| crystal | space group | system | observed | theory | remark | result |
|---|---|---|---|---|---|---|
| Ti2Mo5 | R-3m | - | - | RPA@r2SCAN | - | formation energy -0.11 eV per atom |
| C4H5BrClN3 | P-1 | at 0.5 GPa | C4H5BrClN3 (P-1) at ambient pressure: volume = 11.97 Å³/atom (158 K, diffraction) | r2SCAN+D3(BJ) | - | cell volume per atom 11.4 Å3/atom |
| Al3Ga3S6TeSe2 | Cm | +3% biaxial strain in the (001) plane, other dimensions held | - | r2SCAN+rVV10 | - | hole effective mass mh* harmonically averaged over directions 0.841 m_e |
| Pt3AgZn2 | P4/mmm | - | - | optB88-vdW | - | electronic density of states near the Fermi level (within about 0.2 eV) 0.284 states/eV per atom |
| Nb3Cr | P4/mmm | - | - | SevenNet-l3i5 (machine-learned potential) | without LO-TO splitting | highest-frequency Γ mode without LO–TO splitting 247 cm⁻¹ |
| RhMnNi2Se8 | C2/m | at 4 GPa | - | HSE | not the ground state | net spin moment 0.26 μB per atom |
| LiZrPdAl | P42/mmc | - | - | PET-OMat-S (machine-learned potential) | - | configurational energy (F-43m ordering taken as zero) 137.9 meV per atom |
| RbAgC2 | P4/mmm | - | - | GGA-PBEsol | - | bulk modulus B0 30 GPa |
| BaCaCu4O6 | P21/m | - | - | GGA-PBEsol | - | bulk modulus B0 56 GPa |
| Sr5Ga5Pb | P-6m2 | - | - | MS-PBEl | - | electronic density of states near the Fermi level (within about 0.4 eV) 0.362 states/eV per atom |
| Ti5In4Ge | P4/mmm | - | - | MACE-MPA-0 (machine-learned potential) | - | arithmetic mean of the Voigt and Reuss shear moduli 47.71 GPa; modulus of elasticity (Hill average) 124.0 GPa; c11 165.1 GPa; c12 58.65 GPa; c13 82.60 GPa; c33 151.0 GPa |
| Sc2TiNbGe2 | P-4m2 | - | - | PET-OMAD-S (machine-learned potential) | - | cell volume per atom 18.2 Å3/atom |
| Rh4PtNi | Pm | - | - | r²SCAN | - | formation energy 0.04 eV per atom |
| Ti3ZrBi2P2 | P-6m2 | P3m1 order with 23% unlike pairs | - | r²SCAN | doubtful: a label or description may not fit the structure that was computed | electronic density of states near the Fermi level (within about 0.4 eV) 0.484 states/eV per atom; E − E(P3m1 order, 27% unlike pairs) 1.782 meV per atom |
| PbCdSTe | R3m | at 1 GPa | - | r²SCAN | - | cell volume per atom 26.8 Å3/atom |
| Co | Fm-3m | - | volume = 11.13 Å³/atom (diffraction) | r2SCAN-L | - | cell volume per atom 10.7 Å3/atom |
| GaAl4AsSb4 | Imm2 | - | - | HSE | - | calculated direct gap Eg,dir 1.322 eV |
| BaCu4As2 | R-3m | +0.8% biaxial strain in the (0001) plane | - | PET-OMat-S (machine-learned potential) | - | energy relative to the unstrained structure 1.176 meV per atom; mean in-plane stress σ∥ (positive = tensile) 1.308 GPa |
| CaCrF5 | Immm | - | - | r²SCAN | doubtful | electron effective mass m* 1.35 m_e |
| MnFeNi2 | Pmmm | +3% uniaxial strain along [001], other dimensions held | - | GGA-PBEsol | not the ground state | net spin moment 1.33 μB per atom |
| Zr2PdSi2 | Immm | - | - | r²SCAN | - | lattice parameter along the a axis 3.810 Å; unit-cell parameter b 5.407 Å; c-axis length 8.249 Å; mass density 6.743 g/cm3; mean nearest-neighbor separation 2.557 Å; shortest Pd–X distance (X in the first shell) 2.436 Å |
| ZrMn6GaPb5 | P-6m2 | - | - | PBEsol+DMFT | not the ground state | largest lasting magnetic moment of any d shell in the paramagnetic regime 2.758 μB; maximum equal-time d-shell moment 3.134 μB |
| CuSnO2 | C2/m | -1.5% biaxial strain in the (010) plane | - | r2SCAN+D3(BJ) | - | highest spin magnetic moment among all atomic sites 0.619 μB; energy relative to the unstrained structure 2.748 meV per atom; mean in-plane stress σ∥ (positive = tensile) -1.817 GPa |
| SnGeIn4Se8 | R3m | - | - | AM05 | - | calculated E_gap 0.00 eV |